## delta-dinickel silicide
BEEF-vdW results
isotropic shear modulus: 61.0 GPa
isotropic Young's modulus: 165 GPa
isotropic Poisson's ratio: 0.352
elastic constant C11: 207 GPa
elastic constant C12: 144 GPa
elastic constant C13: 139 GPa
observed: Young's modulus 160.88 GPa

## CsCl-type titanium nickelide
MS2 results
isotropic shear modulus: 42.3 GPa
isotropic Young's modulus: 117 GPa
isotropic Poisson's ratio: 0.383
elastic constant C11: 193 GPa
elastic constant C12: 154 GPa
elastic constant C13: 154 GPa
observed: Young's modulus 83 GPa (austenite, approximate value), Poisson's ratio 0.33 (austenite, typical value for wire), C11 180 GPa (B2), C12 150 GPa (B2); TiNi (phase not stated): shear modulus 27 GPa (parent (austenite) phase)

## L12 scandium trialuminide
vdW-DF3-opt2 results
isotropic shear modulus: 71.2 GPa
isotropic Young's modulus: 169 GPa
isotropic Poisson's ratio: 0.184
elastic constant C11: 185 GPa
elastic constant C12: 40.9 GPa
elastic constant C13: 40.9 GPa
observed: shear modulus 68 GPa, Young's modulus 166 GPa (L1_2, 298 K), Poisson's ratio 0.22 (L1_2, 298 K)

## tetragonal yttrium nickel borocarbide [I4/mmm, no. 139]
MS2 results
isotropic shear modulus: 84.6 GPa
isotropic Young's modulus: 221 GPa
isotropic Poisson's ratio: 0.308
elastic constant C11: 298 GPa
elastic constant C12: 156 GPa
elastic constant C13: 131 GPa
observed: C11 284 GPa (single crystal, 300 K, ultrasonic time of flight), C12 143.9 GPa (77 K, ultrasonic phase method), C13 125 GPa (single crystal, 300 K, resonant ultrasound spectroscopy)

## orthorhombic Mg10Si3O14(OH)4 [Pnn2, no. 34]
rVV10 results
isotropic shear modulus: 88.9 GPa
isotropic Young's modulus: 220 GPa
isotropic Poisson's ratio: 0.238
elastic constant C11: 257 GPa
elastic constant C12: 64.5 GPa
elastic constant C13: 90.8 GPa
observed: Mg10Si3O14(OH)4 (superhydrous B, Pnnm): shear modulus 96.99 GPa (Hill average of single-crystal elastic constants), Poisson's ratio 0.24 (Hill average of single-crystal elastic constants)

## LaNiO2 [P4/mmm]
r2SCAN+rVV10 results
isotropic shear modulus: 76.5 GPa
isotropic Young's modulus: 199 GPa
isotropic Poisson's ratio: 0.299
elastic constant C11: 334 GPa
elastic constant C12: 144 GPa
elastic constant C13: 72.9 GPa

## AlTi4N3 [P63/mmc]
PBEsol results
isotropic shear modulus: 161 GPa
isotropic Young's modulus: 386 GPa
isotropic Poisson's ratio: 0.197
elastic constant C11: 433 GPa
elastic constant C12: 110 GPa
elastic constant C13: 111 GPa
observed: shear modulus 127 GPa, Young's modulus 310 GPa, Poisson's ratio 0.22 (polycrystal, 295 K, ultrasonic pulse-echo)

## orthorhombic dicobalt silicate [Pnma, no. 62]
r2SCANh results
isotropic shear modulus: 66.5 GPa
isotropic Young's modulus: 175 GPa
isotropic Poisson's ratio: 0.312
elastic constant C11: 207 GPa
elastic constant C12: 106 GPa
elastic constant C13: 109 GPa
observed: shear modulus 62 GPa (olivine, single crystal, 298 K, isotropic average), Poisson's ratio 0.316 (olivine, single crystal, 298 K, Hill average of single-crystal constants, resonance)

## tetragonal CeCoIn5 [P4/mmm, no. 123]
r2SCAN results
isotropic shear modulus: 40.7 GPa
isotropic Young's modulus: 101 GPa
isotropic Poisson's ratio: 0.243
elastic constant C11: 120 GPa
elastic constant C12: 27.0 GPa
elastic constant C13: 42.7 GPa

## Ni3V2O8 [Cmce]
rVV10 results
isotropic shear modulus: 62.5 GPa
isotropic Young's modulus: 162 GPa
isotropic Poisson's ratio: 0.298
elastic constant C11: 210 GPa
elastic constant C12: 91.8 GPa
elastic constant C13: 90.3 GPa

## diamond cubic Si [Fd-3m]
LDA results
isotropic shear modulus: 63.1 GPa
isotropic Young's modulus: 155 GPa
isotropic Poisson's ratio: 0.232
elastic constant C11: 161 GPa
elastic constant C12: 64.3 GPa
elastic constant C13: 64.3 GPa
observed: shear modulus 64.1 GPa, Young's modulus 160 GPa (roughly), Poisson's ratio 0.22 (polycrystal, polysilicon), C11 165.78 GPa (single crystal, 298 K), C12 64 GPa (single crystal, 300 K), C13 63.9 GPa (single crystal, literature standard; sample axes, axes 1 and 2 not cube axes)

## β-silver monoiodide [P6_3mc, no. 186]
SCAN results
isotropic shear modulus: 4.50 GPa
isotropic Young's modulus: 12.8 GPa
isotropic Poisson's ratio: 0.427
elastic constant C11: 35.3 GPa
elastic constant C12: 26.6 GPa
elastic constant C13: 25.5 GPa
observed: shear modulus 4.39 GPa (wurtzite, 298 K, Hill average of measured single-crystal constants, ultrasonic pulse), Young's modulus 12 GPa (β), Poisson's ratio 0.4 (β), C11 29.3 GPa (β, single crystal, 298 K, constant electric field), C12 21.3 GPa (β, single crystal, 298 K, constant electric field), C13 19.6 GPa (β, single crystal, 298 K, constant electric field)